Within DFT-r2SCAN, brannerite-type ZnV2O6 [C2/m] is found to have a theoretical direct gap E<sub>g</sub>,dir of 2.510 eV. When it is measured, the smallest direct gap is 2.6 eV (powder, diffuse reflectance).
As<sub>4</sub>Ga<sub>3</sub>In<sub>2</sub>N [R3m, rhombohedral] was studied in DFT-r2SCAN, where its mass density equals 5.600 g/cm^3, its mean NN distance equals 2.345 Å, its lattice parameter a equals 3.979 Å, its length of lattice vector c equals 48.82 Å and its average N-site bond length (4 nearest neighbors) equals 2.260 Å.
Ru4CoPtNi2 [P4/mmm] was studied in DFT-r2SCAN, where its net magnetization equals 0.61 μB/atom.
Ga<sub>2</sub>Ni<sub>3</sub>Sn<sub>2</sub> [Cm, monoclinic] was studied in MACE-MPA-0 (machine-learned potential), where its atomic volume equals 16.5 A^3/atom.
Within SevenNet-l3i5 (machine-learned potential), BiCu<sub>3</sub>InNi<sub>3</sub> [Pm, monoclinic] (remark: doubtful: it relaxed to a cell whose proportions differ from the given one's by over 8%) is found to have an incompressibility of 110 GPa.
MgO<sub>4</sub>Sc<sub>2</sub> [Fd-3m, cubic] was studied in SCAN, where its theoretical bandgap equals 4.44 eV.
Within DFT-PBEsol, Nb<sub>2</sub>Pd<sub>3</sub>Se<sub>8</sub> [Pbam, orthorhombic] is found to have an average electron effective mass of 0.49 m_e.
Within SCAN, A15 Cr<sub>3</sub>Si (at 4 gigapascals) is found to have a density of states within about 0.2 eV of the Fermi energy of 0.624 states/eV per atom.
Within rigid-ion Morse (force field), MgCoGeO4 [Imma] (remark: without LO-TO splitting) is found to have a highest optical phonon frequency at Γ of 835 cm⁻¹.
Al<sub>4</sub>As<sub>3</sub>Ga<sub>4</sub>Sb<sub>5</sub> [P3m1, trigonal] was studied in DFT-PBE, where its mass density equals 4.583 g/cm^3, its mean NN distance equals 2.578 Å, its lattice parameter a equals 4.262 Å, its length of lattice vector c equals 28.10 Å and its average Ga-site bond length (4 nearest neighbors) equals 2.621 Å.
Ba2ZrPbO6 [P4/mmm] was studied in DFT-PBEsol (remark: doubtful), where its hole effective mass (harmonic mean over directions) equals 1.176 m_e.
O<sub>4</sub>PTi [Cmcm, orthorhombic] ((010)-plane biaxial strain: -0.5%) was studied in DFT-PBEsol, where its atomic volume equals 10.6 A^3/atom. Experimentally, unstrained O4PTi (Cmcm) has a volume of 11.09 Å³/atom (diffraction).
alpha-Ge<sub>3</sub>N<sub>4</sub> ((11-20)-plane biaxial strain: +3%) was studied in DFT-PBEsol, where its average in-plane stress (σ<sub>xx</sub> + σ<sub>yy</sub>)/2 (tensile > 0) equals 9.469 GPa.
MoSe<sub>4</sub>W [P-6m2, hexagonal] ((0001)-plane biaxial strain: -1.5%) was studied in PBE0, where its theoretical bandgap equals 1.98 eV. In experiments on Mo0.5W0.5Se2 (monolayer, P63/mmc), the optical gap is 1.65 eV (monolayer, 12 K, photoluminescence).
Within DFT-PBEsol, I<sub>2</sub>KTl [P-3m1, trigonal] is found to have an average electron effective mass of 0.34 m_e.
Within optB86b-vdW, Mg5Zn2O7 [C2/m] is found to have an average electron effective mass of 0.32 m_e.